At the GW (G₀W₀@PBE) level, perovskite potassium tantalate (uniaxial [110] strain of +3%) shows a calculated energy gap of 3.3 eV. As measured, unstrained KTaO3 (Pm-3m) has a band gap of 3.5 eV (powder, diffuse reflectance).
At the PET-OMAD-S (machine-learned potential) level, cubic perovskite CaSnO3 (Pm-3m) (remark: without LO-TO splitting) shows an ω_max(Γ) of 739 cm^-1.
At the LAK level, Bi2BAlO6 (P4/mmm, no. 123) (remark: doubtful: it includes the strain energy of another functional's geometry) shows a formation energy per atom of -1.6 eV atom⁻¹.
According to PBE, LaZn3Si2 (P6/mmm) (remark: doubtful) has a D(E) averaged from about 0.2 eV below to about 0.2 eV above E_F of 0.481 states/eV per atom.
According to LAK, TaNbCN (P63mc) (-1.6% biaxial strain in the (0001) plane) has a D(E) averaged from about 0.2 eV below to about 0.2 eV above E_F of 0.286 states/eV per atom.
At the PBE level, a 2D form of GaInSSe (ε_xx = +2%, other strain components zero, x ∥ shortest lattice vector) shows an E_strain of 2.035 meV/atom and a σ_2D (uniaxial, tensile positive) of 1.136 N/m.
At the GW (G₀W₀@PBE) level, wurtzite aluminum nitride (+2.4% shear deformation between [0001] and [11-20]) shows a calculated minimum direct band gap of 5.841 eV. When unstrained AlN (wurtzite, P63mc) is measured, the band gap is 6.0 eV (300 K).
According to rigid-ion Morse (force field), Ti3SrBa2O9 (P4mm, no. 99) ((001) plane strained biaxially by -0.8%) (remark: doubtful) has an atomic volume of 12 Å^3/atom.
At the LDA level, stishovite (silica) (P4_2/mnm, no. 136) shows a formation energy per atom of -3.2 eV atom⁻¹. Measurements on SiO2 (P42/mnm) find a formation enthalpy of -874.4 kJ/mol (stishovite, 298 K).
According to PBE+D3(BJ), SnZrS3Se (P3m1, no. 156) (uniaxial [1-100] strain of -1.5%) has a calculated energy gap of 0.2 eV.
According to PBE, LiMgPdSn (F-43m) (remark: without LO-TO splitting) has an ω_max(Γ) of 360 cm^-1.
According to mBJ, M-YTaO4 (C2/c) has a calculated energy gap of 5.3 eV. Measurements on it find a band gap of 5.0 eV (transmittance).
According to PBEsol, gamma′-Co3Ta has an atomic volume of 12 Å^3/atom. Experimentally, it has a volume of 12.36 Å³/atom (diffraction).
According to r2SCAN, TiSi2O6 (C2) (-1% uniaxial strain along [010]) has a distance from titanium to the furthest atom in its first coordination sphere of 1.812 Å and an average Poisson strain of 0.051 %.
According to PBEsol, Ni4CoSi10 (I4/m, no. 87) ((001) plane strained biaxially by -1%) has a calculated energy gap of 0.0 eV.
At the PBE level, ordered Sn0.5Ge0.5O2 (Cmmm, no. 65) shows a min. optical phonon freq. at Γ (imag. as negative) of 103.8 cm^-1.
At the WC level, PtSTe (Cm, no. 8) (remark: doubtful: it includes the strain energy of another functional's geometry) shows an energy per atom referenced to the P21/m atomic arrangement of 12.97 meV/atom.
According to LDA (VWN), boron nitride (BN) (Fmm2, no. 42) (uniaxial [100] strain of -2.4%) (remark: doubtful: it includes the strain energy of another functional's geometry) has an E_strain of 3.787 meV/atom.
At the PBE level, HfSi2O6 (C222, no. 21) shows an atomic volume of 17 Å^3/atom.
According to revPBE+D3(BJ), cubic silver oxide (Pn-3m, no. 224) has a calculated energy gap of 0.0 eV. Measurements on it find a band gap of 1.46 eV.
At the LDA level, VGaTe4 (P-6m2, no. 187) (remark: doubtful: the cell's symmetry or starting geometry may have kept it from a lower structure) shows a magnetization M of 0.1 μ_B/atom.
At the r2SCAN level, SnCN2 (R-3m, no. 166) shows an atomic volume of 16 Å^3/atom.
According to PBE, YScInN3 (P3m1) (+3% biaxial strain in the (0001) plane) has a strain along the (0001) plane normal of -1.551 %.
At the PBE level, InGa4AlAs6 (Cm) (remark: doubtful: it includes the strain energy of another functional's geometry) shows a formation energy per atom of -0.3 eV atom⁻¹.
At the SevenNet-l3i5 (machine-learned potential) level, NbTi3N4 (P4/mmm, no. 123) shows a min. optical phonon freq. at Γ (imag. as negative) of 110.7 cm^-1.
At the GW (G₀W₀@PBE) level, α-cesium chloride (Pm-3m, no. 221) ((001) plane strained biaxially by +0.5%) shows a calculated minimum direct band gap of 7.425 eV. When unstrained CsCl (Pm-3m) is measured, the band gap is 8.3 eV.
According to PBE, orthorhombic lanthanum vanadite ((001)-plane biaxial strain: +1%, cell clamped out of plane) has a nearest-neighbor distance averaged over all atoms of 2.103 Å, a shortest O–X distance (X in the first shell) of 2.022 Å and a distance from oxygen to the furthest atom in its first coordination sphere of 2.040 Å.
According to PBE, a 2D form of ordered Mg0.5Zn0.5Cl2 has an IP of 7.9 eV.
According to PBE, CoNi3Si4 (R3) has an atomic volume of 11 Å^3/atom.
According to PBEsol, Sc2InAlN4 (P4/mmm) (on the lattice of Sc2GaAlN4) has a calculated energy gap of 0.6 eV.
At the r2SCAN+D3(BJ) level, Hf2SSe2Te (P3m1, no. 156) (+2.25% shear deformation between [11-20] and [0001]) (remark: doubtful) shows a D(E) averaged from about 0.2 eV below to about 0.2 eV above E_F of 0.118 states/eV per atom.
At the HSE06@PBE level, BaSrHfSnO6 (Pmmm) (+1.6% uniaxial strain along [010]) shows a calculated energy gap of 5.2 eV.